Computed values

Q: What does OFR2 give for 1T-PdSe2 in P-3m1 (-2% uniaxial strain along [0001])?
A: The volume is 19 Å³ per atom.
In the lab, unstrained PdSe2 (Pbca) shows a volume of 21.20 Å³/atom (diffraction).

Task: estimate the DFT (PBEsol) result for magnesium calcium oxide (MgCa$_{4}$O$_{5}$) in I4/m.
Answer: θ$_{D}$^el 691.2 K

Task: estimate the HSE06 hybrid DFT result for Hg$_{3}$ZnS$_{2}$Se$_{2}$ in C2.
Answer: hole conductivity effective mass (directional harmonic mean) 0.150 mₑ and formation energy referenced to the I-42d phases of Hg$_{2}$SSe and Zn$_{2}$SSe 4.184 meV/atom

Task: estimate the WC result for Ag$_{6}$TeSe$_{6}$ in R-3m (remark: doubtful: it includes the strain energy of another functional's geometry).
Answer: enthalpy of formation 0.1 eV/atom

Task: estimate the HSE06 hybrid DFT result for Ga$_{5}$N$_{4}$As in R3m.
Answer: density of states within about 0.2 eV of the Fermi energy 0.042 states/eV per atom

Task: estimate the DFT (PBEsol) result for NiK$_{4}$Sb$_{2}$S$_{8}$ in P-1 (in the K$_{4}$NiP$_{2}$S$_{8}$ lattice).
Answer: wavenumber of the lowest-lying optical phonon at the Brillouin zone centre (negative if imaginary) 33.01 cm-1

Task: estimate the DFT (PBEsol) result for La2AsSb in R-3m.
Answer: calculated bandgap energy 0.0 eV

Q: What does DFT (PBEsol) give for K2Li4PSb in Pmm2?
A: The transverse sound velocity v$_{t}$ of the polycrystalline aggregate is 2.380 km s⁻¹ and the θ$_{D}$^el is 272.3 K.

Task: estimate the DFT (PBEsol) result for intermetallic La$_{2}$NiCu in Amm2.
Answer: density of states within about 0.2 eV of the Fermi energy 1.002 states/eV per atom, ⟨v$_{F}$⟩ 2.962 10⁵ m/s, Voigt–Reuss–Hill shear modulus 12.86 GPa, Hill-averaged Young's modulus 35.57 GPa, polarization-averaged intraband plasma energy 3.573 eV and (ρλ)_avg over directions 13.96 10⁻¹⁶ Ω m²

Q: What does PET-MAD-S 1.6 (machine-learned potential) give for Ru$_{2}$SiP in P4/mmm?
A: The elastic tensor component C$_{44}$ is 117.1 GPa, the Poisson's ratio ν$_{H}$ in the Hill approximation is 0.278, the aggregate compressional wave velocity V$_{P}$ is 6.930 km s⁻¹, the transverse sound velocity v$_{t}$ of the polycrystalline aggregate is 3.841 km s⁻¹ and the θ$_{D}$^el is 550.9 K.

Task: estimate the DFT (PBEsol) result for InNaGeO$_{4}$ in I-4.
Answer: Voigt–Reuss–Hill shear modulus 16.02 GPa, Hill-averaged Young's modulus 42.62 GPa, elastic tensor component C$_{11}$ 58.54 GPa, elastic tensor component C$_{12}$ 33.20 GPa and elastic tensor component C$_{13}$ 36.57 GPa

Task: estimate the optPBE-vdW result for zirconium tin platinum telluride (ZrSnPtTe$_{6}$) in Cm.
Answer: density of states within about 0.2 eV of the Fermi energy 0.292 states/eV per atom

Task: estimate the N12 result for nickel gallium arsenide (Ni$_{6}$GaAs) in P4/mmm.
Answer: enthalpy of formation -0.4 eV/atom

Task: estimate the PET-OMAD-S (machine-learned potential) result for Rb$_{2}$Sb$_{2}$STe$_{3}$ in P1.
Answer: Voigt–Reuss–Hill shear modulus 5.90 GPa, Hill-averaged Young's modulus 15.28 GPa, frequency of the highest optical mode at Γ in the computed cell 327.1 cm-1, Poisson's ratio ν$_{H}$ in the Hill approximation 0.296, aggregate compressional wave velocity V$_{P}$ 2.128 km s⁻¹ and transverse sound velocity v$_{t}$ of the polycrystalline aggregate 1.146 km s⁻¹

Task: estimate the TASK result for Mg4GeSe2S3 in Cm.
Answer: hole conductivity effective mass (directional harmonic mean) 0.175 mₑ

Q: What does HSE06 hybrid DFT give for SnS2 in I4/mcm (on the lattice of PbS2)?
A: The calculated bandgap energy is 0.0 eV.
When unstrained SnS2 (P-3m1) is measured, the band gap is 2.28 eV (single crystal, XPS and inverse photoemission).

Q: What does DFT (PBEsol) give for YRu2Ga3 in P6/mmm?
A: The bulk modulus is 144 GPa.

Q: What does HSE06 hybrid DFT give for intermetallic Nb$_{2}$Ag in Fmmm (remark: without LO-TO splitting)?
A: The highest optical phonon frequency at Γ is 233 cm-1.

Q: What does GW (G0W0 from r2SCAN) give for indium aluminum telluride (InAlTe$_{2}$) in Cm?
A: The calculated E$_{g}$ (direct) is 1.047 eV.

Task: estimate the optB86b-vdW result for Ga$_{3}$In$_{3}$N$_{5}$As in P3m1.
Answer: density of states within about 0.4 eV of the Fermi energy 0.172 states/eV per atom

Task: estimate the LAK result for barium iridium rhodium boride (BaIrRhB$_{2}$) in I-4m2.
Answer: density of states within about 0.2 eV of the Fermi energy 0.211 states/eV per atom

Task: estimate the HSE06 hybrid DFT result for intermetallic Zr$_{2}$TaRh in P4/mmm.
Answer: θ$_{D}$^el 311.6 K

Q: What does r2SCAN meta-GGA give for W$_{2}$C (ditungsten carbide) in Pnnm?
A: The λ$_{e}$-ph is 0.798 and the electronic mean free path ℓ at 300 K is 3.846 nm.

Q: What does r2SCAN meta-GGA give for barium beryllium tin oxide (BaBeSnO$_{4}$) in Cm?
A: The hole conductivity effective mass (directional harmonic mean) is 2.740 mₑ.